DFT-PBE gives tetragonal BaSrF4 in P4/mmm (remark: doubtful: it includes the strain energy of another functional's geometry) a BaF2–SrF2 mixing energy (Fm-3m endmembers as reference) of 16.57 meV per atom. DFT-PBEsol predicts that the (110) surface of tetragonal HfTiRuCu in P4mm (8.8 Å film) has a N(E) within ~0.2 eV of E_F of 0.890 states/eV per atom. DFT (LDA) gives a two-dimensional crystal of trigonal TiSSe in P-3m1 (1 layer) (remark: doubtful: it includes the strain energy of another functional's geometry) a cleaving energy of 0.25 J/m^2. DFT (LDA) predicts that Sb replacing Sn in trigonal SnSi3 in P3m1 (1 in 9) (remark: doubtful: it includes the strain energy of another functional's geometry) has a substitution energy of 0.36 eV. RPBE gives tetragonal Ge2SnN4 in I-42d (remark: doubtful) a hole effective mass (harmonic mean over directions) of 2.129 m₀. DFT-PBE gives the (11-20) surface of InAlSbAs in P3m1 (19.7 Å film) a theoretical energy band gap of 0.41 eV. DFT (LDA) predicts that N substituting for C (site 4 of 4) in TiSi3C4 in P3m1 (1 in 16) (remark: doubtful) has a total spin moment per cell of 0.248 Bohr magnetons and a largest local spin magnetic moment μ_spin of 0.046 Bohr magnetons. PBE0 gives orthorhombic K2BaSi4 in Ima2 a theoretical largest energy gap near the Fermi level of 2.508 eV and a theoretical energy separation between the highest filled and lowest empty states of 2.508 eV. vdW-DF-cx gives rutile SnO2 in P4_2/mnm a theoretical energy band gap of 0.23 eV. Experiment gives SnO2 (P42/mnm) a band gap of 3.5 eV (rutile). DFT-PBEsol predicts that a neutral vacancy on the La sublattice in a sheet of LaCI (24-atom cell) (remark: doubtful) has a vacuum work function of 5.31 eV. DFT (LDA) predicts that the (010) surface of monoclinic Li2TaSbN4 in C2/m (6.1 Å film) has a vacuum work function of 5.46 eV. PW91 predicts that a neutral vacancy on the Zn sublattice (next to 1 S and 3 Se) in trigonal Zn2SSe in P3m1 (36-atom cell) (remark: doubtful: the moment doesn't fit the electron count, so bands are partly filled on this k-mesh) has a total spin moment per cell of 0.750 Bohr magnetons and a largest local spin magnetic moment μ_spin of 0.173 Bohr magnetons. DFT-PBE predicts that Bi replacing Ge in orthorhombic GeSnO4 in Cmmm (1 in 4) has a substitution energy of 2.52 eV. r²SCAN+rVV10+SOC predicts that the (010) surface of orthorhombic CaPtGa in Pnma (6.6 Å film) (remark: doubtful: it includes the strain energy of another functional's geometry) has a specific surface energy of 1.25 J/m^2. DFT-r2SCAN predicts that the (001) surface of alpha-Sr2VO4 in I4/mmm (6.3 Å film) has a N(E) within ~0.2 eV of E_F of 0.371 states/eV per atom, a spin polarisation in the vicinity of the Fermi level of 95.08 % and a largest local spin magnetic moment μ_spin of 0.772 Bohr magnetons. PBE0@PBE predicts that tetragonal SrCaF4 in P4/mmm has a theoretical energy band gap of 9.95 eV. DFT-PBEsol gives layered hexagonal AlN in P6_3/mmc an atomic volume of 9.8 Å3/atom. Experimentally, AlN (P63mc) has a volume of 10.43 Å³/atom (diffraction). DFT-PBEsol gives the (11-20) surface of rhombohedral InAlN2 in R-3m (4.6 Å film) a vacuum work function of 4.53 eV. DFT (LDA) predicts that Bi2Sb2Se3STe2 in Pm has an atomic volume of 27.8 Å3/atom. MS2 predicts that the (001) surface of orthorhombic FeB in Pnma (5.9 Å film) has a vacuum work function of 4.66 eV. In experiments on FeB (Pnma), the work function is 3.6 eV. DFT-r2SCAN predicts that a neutral Si interstitial in Hf2IrPtSi2 in Pmc21 (24-atom cell) has a N(E) within ~0.4 eV of E_F of 0.303 states/eV per atom. MS2 predicts that a two-dimensional crystal of rhombohedral SnZnSSe in R3m (2 layers) (remark: doubtful) has an electron affinity of 3.98 eV. PBE+D3(BJ) predicts that C substituting for N (site 4 of 6) in Ga2AlN3 in Cm (8.33% C) (remark: doubtful) has a total spin moment per cell of 0.101 Bohr magnetons and a largest local spin magnetic moment μ_spin of 0.018 Bohr magnetons. MACE-MPA-0 (machine-learned potential) gives rhombohedral LaScBiAlO6 in R3 a Voigt–Reuss–Hill shear modulus of 49.45 GPa, a Hill-averaged Young's modulus of 132.2 GPa, a highest Gamma-point phonon wavenumber of the calculated cell of 594.8 cm^-1, a La2BiAlO6–Sc2BiAlO6 mixing energy (R-3 endmembers as reference) of 15.03 meV per atom, a ν_H of 0.337 and a longitudinal wave velocity of the polycrystalline aggregate of 5.594 km/s. DFT-PBEsol predicts that a neutral Hf vacancy (6-fold site) in Hf3Si2 in P4/mbm (30-atom cell, Hf-rich) has a ΔE_f of 4.09 eV. PBEsol+D3 predicts that cubic K2AgSbCl6 in Fm-3m has a hole effective mass (harmonic mean over directions) of 0.321 m₀. DFT-r2SCAN predicts that a neutral Si vacancy (site 1 of 12) in GeSi6 in Cm (42-atom cell) (remark: doubtful) has a total spin moment per cell of 0.126 Bohr magnetons and a largest local spin magnetic moment μ_spin of 0.022 Bohr magnetons. DFT-r2SCAN gives rhombohedral TiBiFe2O6 in R3 (remark: not the ground state) a largest local spin magnetic moment μ_spin of 3.920 Bohr magnetons. DFT-PBEsol predicts that monoclinic Ta3Nb5N8 in Pm has a lattice parameter a of 5.114 Å, a cell parameter along the b axis of 5.527 Å and a unit-cell parameter c of 5.909 Å. DFT-PBEsol gives FePtNi6 in P4/mmm a lattice parameter a of 3.550 Å and a unit-cell parameter c of 7.076 Å. DFT (LDA) predicts that a two-dimensional crystal of HfTiTe4 has a vacuum work function of 5.10 eV. SevenNet-l3i5 (machine-learned potential) predicts that Ga replacing Nb in trigonal NbWS3Te in P3m1 (1 in 4) (remark: doubtful: it includes the strain energy of another functional's geometry) has a substitution energy of 1.56 eV.